Calculated properties

Q: What does DFT-r2SCAN give for AgInZrS4 [Imma]?
A: The bulk modulus is 72 GPa.

Task: estimate the DFT-r2SCAN result for NbW5 [Cmmm].
Answer: bulk modulus 294 GPa

Task: estimate the DFT-r2SCAN result for SrCa2Pd8Pt [R-3m].
Answer: bulk modulus 118 GPa

Task: estimate the DFT-r2SCAN result for LaAg2SnGe [I4mm].
Answer: bulk modulus 79 GPa

Task: estimate the r²SCAN+rVV10 result for Cs2SnTe4 [Pnma].
Answer: bulk modulus 16 GPa

Q: What does r²SCAN+rVV10 give for Ba2Ca2Rh [C2/m]?
A: The bulk modulus is 14 GPa.

Task: estimate the DFT-r2SCAN result for Sc2Mg2Ir4B [I4/mmm].
Answer: bulk modulus 162 GPa

Q: What does r²SCAN+U give for Na7Co2O6 [Cc]?
A: The bulk modulus is 50 GPa.

Task: estimate the DFT-r2SCAN result for RbLiZn2O3 [P42/mnm].
Answer: bulk modulus 82 GPa

Task: estimate the DFT-r2SCAN result for Mg2MoO4(SeO3) [P21].
Answer: bulk modulus 53 GPa

Task: estimate the r²SCAN+rVV10 result for CsKNaBi [P-3m1].
Answer: bulk modulus 13 GPa

Q: What does DFT-r2SCAN give for BaSi4O9 [P321]?
A: The bulk modulus is 121 GPa.

Q: What does DFT-r2SCAN give for Mg2TiO4 [Pbam]?
A: The bulk modulus is 160 GPa.
As measured, Mg2TiO4 (alloy, Fd-3m) has a bulk modulus of 175 GPa (synchrotron XRD in diamond-anvil cell to 14.9 GPa).

Task: estimate the DFT-r2SCAN result for HfTi5N5 [C2/m].
Answer: bulk modulus 248 GPa

Q: What does DFT-r2SCAN give for Ho4NiB14 [P4/mnc]?
A: The bulk modulus is 193 GPa.

Q: What does DFT-r2SCAN give for SmNiGe2 [Cmcm]?
A: The bulk modulus is 108 GPa.

Q: What does r²SCAN+rVV10 give for C14H34N4O4 [P-1]?
A: The bulk modulus is 18 GPa.

Q: What does DFT-r2SCAN give for Y2RuAuC [P4/mmm]?
A: The bulk modulus is 126 GPa.

Task: estimate the DFT-r2SCAN result for Hf3Ru2Pt [P4/mmm].
Answer: bulk modulus 201 GPa

Q: What does r²SCAN+U give for ilmenite-type sodium manganese trichloride?
A: The bulk modulus is 31 GPa.

Q: What does DFT-r2SCAN give for Ca2PdO3 [Immm]?
A: The bulk modulus is 125 GPa.

Task: estimate the DFT-r2SCAN result for Pd7Ga2Sn [I4/mmm].
Answer: bulk modulus 154 GPa

Q: What does DFT-r2SCAN give for Zr6ON2 [Pnnm]?
A: The bulk modulus is 164 GPa.

Q: What does r²SCAN+U give for NaZr2TiF11 [C2/m]?
A: The bulk modulus is 68 GPa.

Q: What does r²SCAN+rVV10 give for InSe3 [P1]?
A: The bulk modulus is 20 GPa.

Task: estimate the DFT-r2SCAN result for LaBS3 [C2/m].
Answer: bulk modulus 64 GPa

Task: estimate the DFT-r2SCAN result for CaTaAsO6 [P-31c].
Answer: bulk modulus 120 GPa

Q: What does r²SCAN+rVV10 give for InPSe2S2 [P1]?
A: The bulk modulus is 25 GPa.

Q: What does DFT-r2SCAN give for ordered NiIn0.5Ga0.5 [P63/mmc]?
A: The bulk modulus is 139 GPa.

Q: What does DFT-r2SCAN give for MgZn3Ga [P21/m]?
A: The bulk modulus is 46 GPa.

Task: estimate the DFT-r2SCAN result for Hf2VS4 [C2/m].
Answer: bulk modulus 87 GPa

Task: estimate the r²SCAN+rVV10 result for Cd3PI2Br [Pm].
Answer: bulk modulus 21 GPa